Simulation summary

In experiments on MnO2 (P42/mnm), the ordered moment is 2.34 μB (for Mn). When γ-manganese dioxide [C2/m] is calculated with r2SCAN+U, the largest atomic moment is 2.60 μB, the magnetisation is 0.40 T and the lead of parallel spins over the best other order is -26 meV per magnetic atom.